First-principles data

VNbSe<sub>4</sub> (P2<sub>1</sub>/c)
functional: r²SCAN
magnetization M: 0.33 Bohr magnetons per atom

IrCo (R-3m), +1.6% axial strain in the [11-20] direction
functional: r²SCAN+rVV10
remark: not the ground state
magnetization M: 1.34 Bohr magnetons per atom

Na<sub>2</sub>Mn<sub>2</sub>AsSb (P4mm), biaxial ε<sub>∥</sub> = -2.25%, (001) plane
functional: HSEsol
magnetization M: 0.00 Bohr magnetons per atom

MoVS<sub>4</sub> (P-6m2), biaxial ε<sub>∥</sub> = +1%, (0001) plane
functional: PBE+D3(BJ)
magnetization M: 0.13 Bohr magnetons per atom

EuMnO<sub>2</sub> (R-3m)
functional: PBE
remark: not the ground state
magnetization M: 2.87 Bohr magnetons per atom

Cu2HfVO4 (P4/mmm), at 8 GPa
functional: PBEsol
magnetization M: 0.28 Bohr magnetons per atom

VAg<sub>3</sub> (Pm-3m), +1% axial strain in the [111] direction
functional: LDA
magnetization M: 0.84 Bohr magnetons per atom

Fe<sub>3</sub>NiB<sub>4</sub> (Pm), biaxial ε<sub>∥</sub> = +2.4%, (010) plane
functional: PBE
magnetization M: 0.35 Bohr magnetons per atom

NdRh₂As₂ (P4/nmm)
functional: WC
magnetization M: 0.69 Bohr magnetons per atom

CrHfCN (Cm)
functional: revTPSS
magnetization M: 0.00 Bohr magnetons per atom

Na<sub>2</sub>Co<sub>2</sub>B<sub>2</sub>O<sub>7</sub> (P-31c)
functional: r²SCAN
magnetization M: 0.61 Bohr magnetons per atom

Sb2RuFeO6 (Pmm2)
functional: LAK
remark: doubtful
magnetization M: 0.33 Bohr magnetons per atom

FeNi<sub>3</sub> (P4/mmm)
functional: r²SCAN
magnetization M: 1.24 Bohr magnetons per atom
lab value: FeNi3 (Cu3Au type, Pm-3m): saturation moment per atom 1.2 μB (0 K, ordered state)

WVS₂Se₂ (P3m1)
functional: PBE+D3(BJ)
magnetization M: 0.13 Bohr magnetons per atom

AgCrGeO<sub>4</sub> (P6<sub>2</sub>22)
functional: PBE+U
magnetization M: 0.43 Bohr magnetons per atom

Ag6TiV2F18 (P1)
functional: r²SCAN
magnetization M: 0.07 Bohr magnetons per atom

BaMnWSnO<sub>6</sub> (F-43m)
functional: PBE
magnetization M: 0.47 Bohr magnetons per atom

Fe<sub>4</sub>PtNi<sub>3</sub> (C2/m), biaxial ε<sub>∥</sub> = +2%, (001) plane
functional: PBEsol
magnetization M: 1.61 Bohr magnetons per atom

Mg<sub>2</sub>CoF<sub>6</sub> (P-31c)
functional: PBE+U
magnetization M: 0.33 Bohr magnetons per atom

FeRhAl<sub>2</sub> (Fm-3m), cell parameters taken from LiRhAl<sub>2</sub>
functional: PBEsol
remark: doubtful
magnetization M: 0.00 Bohr magnetons per atom

Pt<sub>5</sub>CoSi<sub>2</sub>Ge (Pm)
functional: PBE
magnetization M: 0.08 Bohr magnetons per atom

CrTiNbN<sub>3</sub> (P3m1)
functional: rSCAN
magnetization M: 0.40 Bohr magnetons per atom

SrFeCO2 (P4/mmm)
functional: RPBE
magnetization M: 0.35 Bohr magnetons per atom

Ni (nickel) (I4/mmm)
functional: PBE
magnetization M: 0.62 Bohr magnetons per atom
lab value: Ni (Fm-3m): saturation moment per atom 0.62 μB (experimental value quoted from the CRC Handbook)

half-Heusler NiMnSb (F-43m)
functional: r²SCAN
magnetization M: 1.34 Bohr magnetons per atom
lab value: saturation moment per atom 1.3 μB (half-Heusler, approximate value)

HfNi<sub>12</sub>Ga<sub>3</sub> (P4/mmm), biaxial ε<sub>∥</sub> = -1%, (001) plane
functional: LDA
magnetization M: 0.01 Bohr magnetons per atom

PbCaVO<sub>4</sub> (I4mm)
functional: PBE
magnetization M: 0.12 Bohr magnetons per atom

Fe<sub>2</sub>Ni (P-3m1), biaxial ε<sub>∥</sub> = -2%, (0001) plane
functional: PBE
magnetization M: 1.87 Bohr magnetons per atom

VNbSe<sub>2</sub>S<sub>2</sub> (P3m1)
functional: rev-vdW-DF2
magnetization M: 0.13 Bohr magnetons per atom

Rh<sub>3</sub>O<sub>4</sub> (Fd-3m)
functional: PBEsol
magnetization M: 0.00 Bohr magnetons per atom

RhCoAs (Pnma), +2.4% axial strain in the [010] direction
functional: PBE
magnetization M: 0.13 Bohr magnetons per atom

FeGe<sub>2</sub>V<sub>2</sub>O<sub>8</sub> (P2<sub>1</sub>/c)
functional: r²SCAN
magnetization M: 0.00 Bohr magnetons per atom